crystal & symmetry & case & expt. & method & result \\
\hline
In2Ga3As5 & Cm & - & Ga0.6In0.4As (alloy, F-43m): band gap = 0.9 eV (polycrystal, direct, n-type, extrapolated to 0 K, optical absorption) & hybrid DFT (HSE06) & calculated lowest direct band-gap energy E_dir 0.831 eV \\
hexagonal NiO2 & #186 & - & - & HSE06+D3(BJ) & calculated lowest direct band-gap energy E_dir 2.926 eV; G_Hill 54.36 GPa; modulus of elasticity (Hill average) 134.2 GPa; elastic stiffness constant C11 423.2 GPa; elastic stiffness constant C12 88.69 GPa; elastic stiffness constant C13 17.21 GPa \\
trigonal Ca3Mg6Sb2NAs3 & #157 & - & - & sX-LDA & calculated lowest direct band-gap energy E_dir 1.605 eV; directionally averaged hole effective mass (harmonic mean) 0.363 m_e \\
trigonal ordered Cd0.5Zn0.5O & #156 & -1% uniaxial strain along [1-100] & - & hybrid DFT (HSE06) & calculated lowest direct band-gap energy E_dir 1.272 eV \\
rhombohedral ScSiO & #166 & - & - & hybrid DFT (HSE06) & calculated lowest direct band-gap energy E_dir 1.513 eV; directionally averaged hole effective mass (harmonic mean) 0.801 m_e; G_Hill 73.89 GPa; modulus of elasticity (Hill average) 185.0 GPa; elastic stiffness constant C11 230.5 GPa; elastic stiffness constant C12 85.39 GPa \\
monoclinic Ba2SnO2S2 & #11 & - & - & hybrid DFT (HSE06) & calculated lowest direct band-gap energy E_dir 3.523 eV; median of the optical transition energies 7.867 eV \\
trigonal Ga3Se2S & #156 & - & - & HSE06+D3 & calculated lowest direct band-gap energy E_dir 2.001 eV \\
tetragonal ordered BaS0.5Te0.5 & #129 & - & - & DD-PBE0 & calculated lowest direct band-gap energy E_dir 2.843 eV \\
α-AgGaO2 & R-3m & - & AgGaO2 (β, cristobalite structure, Pna21): band gap = 2.18 eV & DSH & calculated lowest direct band-gap energy E_dir 3.951 eV \\
orthorhombic ordered Hg0.75Mg0.25S & #38 & +2.4% shear strain between [001] and [010] & - & HSE12 & calculated lowest direct band-gap energy E_dir 1.454 eV \\
cubic Mg6GeO8 & #225 & - & - & DD-r²SCANH & calculated lowest direct band-gap energy E_dir 8.041 eV \\
SnS2 & Fd-3m & +2.4% shear strain between [001] and [110] & unstrained SnS2 (P-3m1): smallest direct gap = 2.88 eV (optical measurement) & TASK & calculated lowest direct band-gap energy E_dir 2.104 eV \\
monoclinic HgN6 & #14 & +0.75% biaxial strain in the (100) plane & - & HSE06+D3(BJ) & calculated lowest direct band-gap energy E_dir 3.713 eV \\
Ag2BaNb2O7 & I4/mmm & - & - & GW (G0W0 from HSE06) & calculated lowest direct band-gap energy E_dir 2.996 eV \\
monoclinic C28H18N2O2 & #14 & at 1.5 GPa & C28H18N2O2 (P21/c): optical gap = 1.7 eV (film, UV-vis absorption edge) & optPBE-vdW & calculated lowest direct band-gap energy E_dir 0.361 eV \\
triclinic PtSe5SF2 & #1 & - & - & HSE03 & calculated lowest direct band-gap energy E_dir 1.748 eV \\